Computed values

| Formula | Symmetry | Theory | Result | measured |
|---|---|---|---|---|
| thallium(I) iodate | R3m, #160 | HSE06 | calculated minimum direct band gap 3.80 eV; calculated band gap with SOC 3.54 eV | - |
| Y2ScInN4 | P2/c, #13 | HSE06 | calculated minimum direct band gap 2.14 eV; calculated band gap with SOC 2.13 eV | - |
| LaYAl2O6 | Pmn21 | HSE06 | calculated minimum direct band gap 6.25 eV; calculated band gap with SOC 6.22 eV | - |
| β-copper gallium oxide | - | HSE06 | calculated minimum direct band gap 1.55 eV | band gap 1.47 eV (powder, diffuse reflectance absorption edge) |
| SrCaU2O8 | R-3m | HSE06 | calculated minimum direct band gap 4.01 eV | - |
| HAsO3 | C2/c | HSE06 | calculated minimum direct band gap 5.32 eV | - |
| Cu5Sc3In2O10 | C2/m, #12 | HSE06 | calculated minimum direct band gap 3.05 eV; calculated band gap with SOC 2.98 eV | - |
| Mg2NBr | Pna2_1, #33 | HSE06 | calculated minimum direct band gap 3.19 eV; calculated band gap with SOC 3.16 eV | - |